Q: What does PET-OMat-S (machine-learned potential) give for B20 manganese monosilicide (P2$_1$3, cubic) (remark: without LO-TO splitting)?
A: The top zone-centre optical mode is 460 1/cm.
In experiments on it, the highest zone-centre phonon is 450.9 cm⁻¹ (B20 cubic, single crystal, 40 K, inelastic neutron scattering).

Task: estimate the GGA-PBEsol result for Co$_2$GeS$_4$ (I$\bar{4}$2m, tetragonal) (remark: without LO-TO splitting).
Answer: top zone-centre optical mode 397 1/cm

Task: estimate the r2SCAN meta-GGA result for Lu$_3$Zr (Pm$\bar{3}$m, cubic) (lattice parameters set to Sc$_3$Zr values) (remark: without LO-TO splitting).
Answer: top zone-centre optical mode 147 1/cm

Task: estimate the HSE06+D3(BJ) result for Ti$_3$Sn$_2$S$_5$Se$_5$ (P3m1, trigonal) (at 4 gigapascals).
Answer: density of states N(E) averaged over approximately E$_F$ ± 0.4 eV 0.114 states/eV per atom

Q: What does DFT-LDA give for HfAuCd2 (F-43m)?
A: The density of states N(E) averaged over approximately E$_F$ ± 0.2 eV is 0.375 states/eV per atom and the mean Fermi speed is 6.432 10⁵ m/s.

Q: What does r2SCAN meta-GGA give for Ba4GeP (P4/mmm)?
A: The unit-cell parameter a is 5.558 Å, the lattice parameter c is 7.837 Å, the calculated density is 4.478 g/cm3 and the average nearest-neighbour interatomic distance is 3.381 Å.

Q: What does PET-OMat-S (machine-learned potential) give for LiIrSe₂ (P3̄m1)?
A: The G$_H$ is 33.36 GPa, the Hill-averaged Young's modulus is 84.48 GPa, the C$_{11}$ is 157.9 GPa, the C$_{12}$ is 57.07 GPa, the C$_{13}$ is 34.48 GPa and the C$_{33}$ is 56.09 GPa.

Q: What does GGA-PBEsol give for Ba$_4$ZnAl (P4/mmm, tetragonal) (remark: without LO-TO splitting)?
A: The top zone-centre optical mode is 178 1/cm.